Simulation summary

Crystal, Space group, Case, observed, Method, Remark, Result
Ti5Nb3Si8, Cmmm, "neutral vacant Ti site (site 3 of 3), 32-atom cell", -, r2SCAN meta-GGA, -, DOS within ~0.4 eV of EF 0.588 states/eV per atom
Ga3AsSb2, Cm, "neutral H at an interstitial site, 30-atom cell", -, DFT (PBE), -, displacement d_max of the most displaced host atom 0.523 angstrom
YVS6, Pm, "sheet, 2 layers", -, rev-vdW-DF2, doubtful, work function φ 6.01 eV
AuLiAsCl, Pmmn, "(010) facet, 14.3 Å film", -, r²SCAN+SOC, -, DOS within ~0.2 eV of EF 0.138 states/eV per atom
Co, Im-3m, -, saturation moment per atom = 1.41 μB (bcc), r2SCAN meta-GGA, -, net magnetic moment μ 1.91 μ_B/atom
FeNi3, Pmmn, -, "FeNi3 (Pm-3m): ordered moment = 2.75 μB (for Fe, neutron diffraction)", r2SCAN meta-GGA, -, DOS within ~0.2 eV of EF 0.696 states/eV per atom; spin polarisation near the Fermi level -62.29 %; largest on-site spin moment 3.048 μ_B
SnPb5Se6, P2/m, "Al atom occupying a Pb lattice site (site 3 of 3), 1 in 10", -, DFT-LDA, -, theoretical energy separation between the highest filled and lowest empty states 0.000 eV
Hf2GeN2O3, Cmc21, -, -, DFT (PBEsol), -, mean atomic volume 13.1 Å³/atom